[DFT (PBEsol)] Au₂InPd₂Sb (P4̄m2): cell volume per atom = 20.2 Å3/atom
[DFT (PBEsol)] Ga₆PAs₅ (P4̄m2): cell volume per atom = 22.2 Å3/atom
[PET-OMat-S+D3(BJ) (machine-learned potential)] MgAlNS (P4/mmm): cell volume per atom = 12.6 Å3/atom
[DFT (PBEsol)] La₃Sc₂P₄As (Immm): cell volume per atom = 23.7 Å3/atom
[HSE12s] Au₃Ag (Cmmm): cell volume per atom = 17.6 Å3/atom
[DFT (PBEsol)] Ti2Ag (I4/mmm): cell volume per atom = 16.6 Å3/atom
[rev-vdW-DF2] PtS₂Cl₂ (C2/m): cell volume per atom = 20.8 Å3/atom
[DFT (r2SCAN)] BaMn2Bi2 (P-3m1) (remark: not the ground state): cell volume per atom = 33.0 Å3/atom
[PET-OMat-S (machine-learned potential)] NbPt₂Ge₃ (Pm): cell volume per atom = 17.4 Å3/atom
[WC] LiZrPdGa (F4̄3m): cell volume per atom = 15.5 Å3/atom
[rMS-RPBEl] ZrGa2-type TiAl₂: cell volume per atom = 16.0 Å3/atom; vs experiment: volume 16.09 Å³/atom (diffraction)
[hybrid DFT (HSE06)] Pd₃Au₃Cu₃InSn₂ (P1̄): cell volume per atom = 16.3 Å3/atom
[SG4] SrGa₂Ge₂ (P3̄m1): cell volume per atom = 22.7 Å3/atom
[PET-OMat-S (machine-learned potential)] AuAg₂Sn (P4/mmm): cell volume per atom = 19.4 Å3/atom
[DFT (r2SCAN)] Cu₂MgSnSSe₃ (Cm): cell volume per atom = 23.1 Å3/atom
[hybrid DFT (HSE06)] CaLaAu₄ (Imm2): cell volume per atom = 23.5 Å3/atom
[DFT (r2SCAN)] LaNiPdAs₂ (I4̄m2), +1.5% (110) biaxial strain: cell volume per atom = 18.7 Å3/atom
[DFT (r2SCAN)] Mg₂SiO₄ (P3̄m1), +3% (0001) biaxial strain: cell volume per atom = 10.9 Å3/atom; vs experiment: unstrained Mg2SiO4 (Pnma): volume 10.34 Å³/atom (diffraction)
[WC] MgCdZnO3 (P3m1), at 15 GPa: cell volume per atom = 11.9 Å3/atom
[hybrid DFT (HSE06)] NaVTe₃ (C222₁) (remark: doubtful: it relaxed to a cell whose proportions differ from the given one's by over 8%): cell volume per atom = 30.5 Å3/atom
[r²SCAN+rVV10] NaBaAgHfSe4 (I-4): cell volume per atom = 28.6 Å3/atom
[DFT (r2SCAN)] B₂Al₃P₃Sb₂ (R3m): cell volume per atom = 19.9 Å3/atom
[DFT (r2SCAN)] K₂NaI₂Br (Immm): cell volume per atom = 38.6 Å3/atom
[mBEEF] Zr₂MoRh (P4/mmm): cell volume per atom = 17.8 Å3/atom
[hybrid DFT (HSE06)] Ca₆ZrSe₈ (Fm3̄m): cell volume per atom = 27.4 Å3/atom
[DFT (LDA)] Mg₃TiAg₄ (P4/mmm): cell volume per atom = 16.8 Å3/atom
[SCAN] AgCuAlGaTe₄ (I4̄): cell volume per atom = 28.5 Å3/atom
[DFT (r2SCAN)] ZrPd₅As (P4/mmm): cell volume per atom = 16.4 Å3/atom
[PET-OMat-S (machine-learned potential)] BaAu₂ZnGa (I4̄m2): cell volume per atom = 23.8 Å3/atom
[r²SCAN+D3(BJ)] LaCl₂I (R3̄m): cell volume per atom = 30.9 Å3/atom
[HSE06+D3(BJ)] MoNbS₂Se₂ (P6̄m2): cell volume per atom = 18.4 Å3/atom
[PET-OMAD-S (machine-learned potential)] SnGe₃S₂Se₂ (R3m): cell volume per atom = 21.7 Å3/atom